Simulation summary

[HSE06] RbCuO in I4/mmm, Ba substituting for Rb, 1 in 12: theoretical widest gap near the Fermi level = 2.551 eV, theoretical gap between filled and empty levels = 0.000 eV
[r²SCAN] Hf2TiGeO8 in P2/m: theoretical widest gap near the Fermi level = 2.590 eV, theoretical gap between filled and empty levels = 2.590 eV
[HSE06] Ba2PoMnO6 in Fm-3m (remark: not the ground state): theoretical widest gap near the Fermi level = 1.226 eV, theoretical gap between filled and empty levels = 1.226 eV, largest spin moment on one atom = 2.867 μB
[HSE06+D3(BJ)] SbAsTe3 in Pnma: theoretical widest gap near the Fermi level = 0.652 eV, theoretical gap between filled and empty levels = 0.652 eV
[MS2] MgCu2SiS4 in Pmn21, selenium-on-sulfur substitution (SeS) (site 2 of 3), 1 in every 16 substituted: theoretical widest gap near the Fermi level = 2.057 eV, theoretical gap between filled and empty levels = 2.057 eV [experiment: undoped MgCu2SiS4 (Pmn21): band gap = 3.2 eV (powder, UV/Vis/NIR diffuse reflectance)]
[LC-ωPBE] CdHg6Te7 (cadmium mercury telluride) in R3m: theoretical widest gap near the Fermi level = 4.309 eV, theoretical gap between filled and empty levels = 4.309 eV
[HSE06] Be2La2O5 (beryllium lanthanum oxide) in C2/c, fluorine-on-oxygen substitution (FO) (site 3 of 4), 1 in every 20 substituted: theoretical widest gap near the Fermi level = 5.439 eV, theoretical gap between filled and empty levels = 0.000 eV
[GGA-PBEsol] Zn3S2Te in Imm2, neutral sulfur on the tellurium site (STe), 30-atom simulation cell: theoretical widest gap near the Fermi level = 1.257 eV, theoretical gap between filled and empty levels = 1.257 eV
[DD-RSH-CAM] K2FeCuC6N6 in P-1 (remark: doubtful): theoretical widest gap near the Fermi level = 7.395 eV
[WC] NaMgIrH6 (sodium magnesium iridium hydride) in F-43m, gold-on-magnesium substitution (AuMg), 1 in every 4 substituted: theoretical widest gap near the Fermi level = 2.627 eV, theoretical gap between filled and empty levels = 0.000 eV
[DD-r2SCANH] Ac2NOCl in P3m1, I substituting for Cl, 1 in 9: theoretical widest gap near the Fermi level = 3.462 eV, theoretical gap between filled and empty levels = 3.462 eV
[HSE06] Cu₃Nb₂O₈ in No. 2, B-on-Cu substitution (site 1 of 2), 1 out of 6 (remark: not the ground state; doubtful): theoretical widest gap near the Fermi level = 1.175 eV [experiment: Cu3Nb2O8 (P-1): band gap = 2.5 eV (film, 145 nm, 295 K, UV-vis absorption edge)]